| compound | space group | case | theory | remark | result | experiment |
|---|---|---|---|---|---|---|
| FeI3 | R-3 | - | rVV10 | doubtful | V/N 31.8 Å³ per atom | - |
| Ni3S4 | R-3m | - | r²SCAN+rVV10 | - | V/N 15.0 Å³ per atom | Ni3S4 (Fd-3m): volume 16.05 Å³/atom (diffraction) |
| Au2InBi | P4/mmm | - | WC | - | electronic DOS in a window of about ±0.2 eV centered on the Fermi energy 0.440 states/eV per atom; ⟨vF⟩ 9.882 10⁵ m/s | - |
| TaWV2GeSi | Pm | - | r²SCAN | - | electronic DOS in a window of about ±0.4 eV centered on the Fermi energy 0.536 states/eV per atom | - |
| Cd2Zn2SSe3 | R3m | - | GGA-PBEsol | - | formation energy -0.59 eV/atom | - |
| Ta2Pd4Hg3 | C2/m | - | GGA-PBEsol | - | mass density 15.32 g cm⁻³; average nearest-neighbor distance 2.783 angstrom; a 8.891 angstrom; lattice parameter b 3.997 angstrom; c-axis lattice parameter 8.855 angstrom; lattice angle β of the conventional cell 106.9 deg | - |
| Al5Sb3Se3 | Pmm2 | - | GGA-PBEsol | without LO-TO splitting | highest-frequency Γ mode without LO–TO splitting 403 1/cm | - |
| SeO2 | Pmc2_1 | ε_biax = +2% in the (010) plane | GAM | - | absorption edge at α = 10 μm⁻¹ 4.140 eV; optical reflectivity at a wavelength of 589 nm 13.30 %; refractive index at a wavelength of 589 nm 2.148; k at 589 nm 0.000; refractive index at a wavelength of 193 nm 1.793; k at 193 nm 1.206 | unstrained SeO2 (P42/mbc): refractive index 1.76 (at 589 nm) |